Relaxed structures from a DFT study of interstitial Ag in HfO2 (Pca21)

They can include metastable forms and reference structures, such as a clean host or a free molecule. Learned potentials proposed many of the starting structures, and made any amorphous part.

A periodic cell (AgHf32O64, charge -4, net moment 1 μB), relaxed in DD-RSH-CAM with forces of up to 0.20 eV/Å left:
97
Lattice="10.4923 0 0 5.2462 -10.0601 0 5.2462 0 -10.1175" pbc="T T T"
Hf 13.244 -6.286 -10.098
Hf 10.864 -3.765 -10.071
Hf 7.953 -1.203 -10.092
Hf 13.346 -1.166 -9.895
Hf 16.28 -3.66 -9.836
O 15.5 -1.698 -9.665
O 9.342 -4.835 -8.965
O 14.523 -9.874 -8.857
O 14.684 -5.001 -8.929
O 11.848 -0.208 -8.866
O 19.681 -9.702 -8.804
O 11.865 -5.337 -8.848
O 17.238 -5.267 -8.825
O 6.702 -0.112 -8.832
O 11.236 -7.901 -8.36
O 16.498 -7.911 -8.352
O 13.881 -7.272 -8.315
O 8.586 -7.171 -8.301
O 11.15 -2.88 -8.21
O 8.519 -2.066 -8.207
O 13.67 -1.939 -7.911
O 5.877 -3.09 -7.774
Hf 10.347 -6.228 -7.654
Hf 12.984 -3.846 -7.687
Hf 12.965 -8.897 -7.562
Hf 18.197 -8.884 -7.559
Hf 15.644 -6.249 -7.604
Hf 7.801 -3.857 -7.583
Hf 5.075 -1.181 -7.605
Hf 10.32 -1.138 -7.573
O 6.57 -5.308 -6.37
O 11.776 -5.249 -6.388
O 9.174 -4.89 -6.409
O 14.375 -4.883 -6.434
O 14.37 -9.864 -6.299
O 9.128 -9.848 -6.286
O 6.492 -0.22 -6.323
O 11.716 -0.191 -6.339
O 7.17 -7.902 -5.813
O 12.427 -7.91 -5.802
O 9.843 -7.245 -5.845
O 15.067 -7.235 -5.797
O 12.47 -2.928 -5.766
O 9.827 -2.193 -5.846
O 7.319 -2.975 -5.665
O 4.607 -2.141 -5.735
Hf 5.444 -3.883 -5.252
Hf 10.703 -3.883 -5.168
Hf 8.111 -6.258 -5.122
Hf 13.324 -6.224 -5.121
Hf 8.106 -1.195 -5.053
Hf 13.366 -1.227 -5.071
Hf 10.685 -8.934 -5.003
Hf 15.949 -8.937 -4.977
O 6.635 -5.328 -3.892
O 9.304 -4.877 -3.918
O 14.539 -4.884 -3.924
O 12.106 -0.093 -3.887
O 11.906 -5.261 -3.843
O 6.801 -0.17 -3.815
O 9.438 -9.998 -3.744
O 14.668 -10.001 -3.736
O 5.877 -2.922 -3.489
O 11.183 -2.857 -3.451
O 8.668 -7.357 -3.436
O 8.596 -2.232 -3.36
O 11.246 -7.884 -3.267
O 13.849 -7.281 -3.345
O 3.341 -2.24 -3.266
O 5.986 -7.89 -3.245
Hf 7.579 -3.863 -2.785
Hf 5.038 -6.209 -2.587
Hf 12.881 -3.888 -2.625
Hf 7.753 -8.931 -2.547
Hf 12.969 -8.931 -2.504
Hf 10.3 -6.215 -2.537
Hf 5.123 -1.375 -2.377
Hf 10.296 -1.482 -2.305
O 8.633 -5.379 -1.654
O 3.629 -4.99 -1.435
O 11.565 -10.056 -1.341
O 6.251 -5.107 -1.335
O 6.646 -2.405 -1.254
O 1.148 -0.13 -1.334
O 9.004 -9.978 -1.236
O 11.574 -5.13 -1.244
O 9.025 0 -1.228
O 12.106 -2.589 -1.135
O 7.138 -7.908 -0.753
O 4.522 -7.286 -0.781
O 9.777 -7.287 -0.772
O 12.422 -7.86 -0.741
O 4.29 -2.325 -0.651
Ag 8.593 -3.515 -0.476
Hf 5.405 -8.946 -0.013
Hf 10.628 -8.892 -0.009
Hf 13.295 -6.21 -0.023

A periodic cell (AgHf32O64, charge -5), relaxed in DD-RSH-CAM:
97
Lattice="10.4923 0 0 5.2462 -10.0601 0 5.2462 0 -10.1175" pbc="T T T"
Hf 10.635 -8.876 -10.074
Hf 15.903 -8.851 -10.076
Hf 8.039 -1.158 -10.091
Hf 13.267 -1.097 -10.063
O 17.028 -5.289 -8.881
O 11.822 -5.225 -8.908
O 9.23 -4.858 -8.941
O 14.43 -4.845 -8.941
O 14.477 -9.81 -8.792
O 19.712 -9.811 -8.799
O 6.616 -0.192 -8.828
O 11.872 -0.154 -8.838
O 13.763 -7.206 -8.35
O 11.178 -7.878 -8.316
O 16.427 -7.868 -8.325
O 8.534 -7.199 -8.295
O 11.125 -2.908 -8.274
O 13.745 -2.133 -8.314
O 5.79 -2.933 -8.161
O 8.515 -2.089 -8.214
Hf 7.658 -3.837 -7.78
Hf 12.91 -3.857 -7.697
Hf 10.281 -6.194 -7.633
Hf 15.5 -6.211 -7.634
Hf 4.996 -1.154 -7.567
Hf 10.247 -1.191 -7.576
Hf 12.916 -8.903 -7.507
Hf 18.141 -8.894 -7.474
O 6.48 -5.281 -6.403
O 11.709 -5.238 -6.361
O 14.299 -4.851 -6.438
O 9.069 -4.85 -6.448
O 11.497 -0.058 -6.388
O 14.163 -9.973 -6.251
O 6.299 -0.115 -6.34
O 8.938 -9.947 -6.239
O 7.255 -2.878 -5.996
O 12.443 -2.84 -5.992
O 14.949 -7.331 -5.938
O 9.765 -7.243 -5.851
O 4.527 -2.182 -5.865
O 7.127 -7.844 -5.755
O 12.361 -7.848 -5.778
O 9.792 -2.209 -5.773
Hf 5.553 -3.802 -5.288
Hf 8.08 -6.166 -5.105
Hf 13.317 -6.189 -5.058
Hf 10.752 -3.853 -5.145
Hf 10.631 -8.904 -5.008
Hf 15.849 -8.92 -5.022
Hf 8.033 -1.345 -4.852
Hf 13.296 -1.462 -4.814
O 14.977 -5.353 -4.173
O 9.497 -4.96 -3.967
O 12.065 -10.011 -3.874
O 12.021 -0.062 -3.855
O 6.872 -5.071 -3.843
O 12.032 -5.095 -3.762
O 6.493 -2.364 -3.757
O 9.352 -10.044 -3.726
O 14.622 -9.981 -3.737
O 11.583 -2.516 -3.723
O 5.98 -7.868 -3.252
O 8.603 -7.255 -3.299
O 13.833 -7.259 -3.281
O 11.194 -7.831 -3.242
O 8.848 -2.327 -3.134
Ag 4.484 -3.491 -3.003
Hf 7.718 -8.907 -2.521
Hf 13.006 -8.884 -2.521
Hf 5.112 -6.253 -2.49
Hf 10.326 -6.166 -2.545
Hf 7.487 -3.737 -2.454
Hf 10.46 -1.319 -2.37
Hf 5.003 -1.151 -2.272
Hf 12.542 -3.621 -2.226
O 2.86 -1.689 -2.009
O 9.016 -4.825 -1.376
O 3.704 -4.973 -1.305
O 6.517 -0.185 -1.268
O 14.332 -9.856 -1.233
O 9.171 -9.674 -1.191
O 6.497 -5.31 -1.244
O 11.651 -5.277 -1.224
O 1.18 -0.08 -1.21
O 7.123 -7.866 -0.743
O 12.372 -7.903 -0.73
O 4.479 -7.249 -0.71
O 9.778 -7.145 -0.698
O 7.214 -2.857 -0.588
O 9.83 -1.988 -0.462
O 4.7 -1.908 -0.289
Hf 5.368 -3.824 -0.079
O 2.062 -3.109 -0.081
Hf 8.022 -6.193 -0.049
Hf 13.209 -6.218 0.001
Hf 10.597 -3.805 -0.018

A periodic cell (AgHf32O64, charge -4, net moment 3 μB), relaxed in DD-RSH-CAM:
97
Lattice="10.4923 0 0 5.2462 -10.0601 0 5.2462 0 -10.1175" pbc="T T T"
Hf 10.76 -8.877 -10.053
Hf 15.971 -3.831 -10.11
Hf 8.02 -1.097 -10.04
Ag 13.547 -8.298 -9.429
O 9.609 -0.188 -9.067
O 19.803 -9.864 -8.872
O 11.865 -5.204 -8.948
O 17.145 -5.196 -8.932
O 14.454 -4.911 -8.877
O 9.25 -4.812 -8.884
O 12.043 -0.119 -8.872
O 6.559 -0.346 -8.678
O 11.071 -7.858 -8.289
O 16.4 -7.918 -8.251
O 8.512 -7.14 -8.291
O 11.201 -2.866 -8.339
O 8.536 -2.234 -8.279
O 13.802 -2.204 -8.313
O 5.889 -2.926 -8.245
Hf 18.233 -8.871 -7.602
Hf 10.298 -6.136 -7.633
Hf 7.636 -3.902 -7.599
Hf 12.93 -3.926 -7.615
Hf 5.031 -1.203 -7.561
Hf 10.328 -1.242 -7.558
Hf 15.313 -6.329 -7.538
Hf 12.558 -8.777 -7.13
O 13.361 -6.858 -7.064
O 14.272 -9.907 -6.381
O 6.402 -5.284 -6.397
O 11.622 -5.139 -6.362
O 9.039 -4.852 -6.368
O 11.698 -0.229 -6.361
O 9.04 -9.916 -6.343
O 14.349 -4.735 -6.287
O 6.385 -0.332 -6.135
O 7.193 -7.964 -5.803
O 9.827 -7.155 -5.833
O 12.357 -2.851 -5.829
O 4.516 -2.21 -5.752
O 9.743 -2.193 -5.755
O 7.163 -2.941 -5.746
O 15.189 -7.159 -5.566
Hf 15.893 -8.96 -5.11
O 12.512 -8.131 -5.114
Hf 8.009 -6.238 -5.144
Hf 5.401 -3.921 -5.066
Hf 10.645 -3.859 -5.051
Hf 13.283 -1.23 -5.081
Hf 13.351 -6.249 -5.042
Hf 7.995 -1.204 -5.033
Hf 10.573 -8.838 -4.929
O 11.91 -5.216 -3.852
O 9.226 -4.842 -3.864
O 9.236 -9.984 -3.822
O 14.508 -9.909 -3.837
O 6.666 -5.292 -3.837
O 14.558 -4.906 -3.779
O 11.879 -0.251 -3.824
O 6.62 -0.255 -3.709
O 8.658 -7.357 -3.509
O 16.409 -7.998 -3.375
O 5.958 -2.876 -3.284
O 3.325 -2.236 -3.294
O 11.194 -2.878 -3.249
O 8.598 -2.174 -3.236
O 11.12 -7.931 -3.061
O 13.861 -7.169 -3.088
Hf 7.68 -8.897 -2.62
Hf 12.924 -8.879 -2.585
Hf 10.256 -6.167 -2.557
Hf 7.687 -3.882 -2.589
Hf 5.179 -6.355 -2.454
Hf 12.968 -3.904 -2.533
Hf 5.065 -1.193 -2.529
Hf 10.318 -1.174 -2.509
O 14.32 -9.861 -1.328
O 9.083 -9.819 -1.34
O 11.745 -5.223 -1.317
O 6.37 -5.016 -1.335
O 3.833 -4.851 -1.266
O 9.255 -4.519 -1.283
O 6.465 -0.204 -1.253
O 1.24 -0.149 -1.274
O 6.96 -7.52 -1.237
O 9.811 -7.087 -0.844
O 4.475 -2.189 -0.805
O 12.459 -7.902 -0.693
O 1.915 -2.837 -0.732
O 7.169 -2.816 -0.723
O 9.863 -2.058 -0.653
O 4.56 -7.183 -0.62
Hf 8.037 -5.934 -0.305
Hf 10.763 -8.861 -0.012
Hf 13.278 -6.181 -0.029
Hf 5.362 -3.792 -0.023
Hf 8.069 -1.145 -0.02
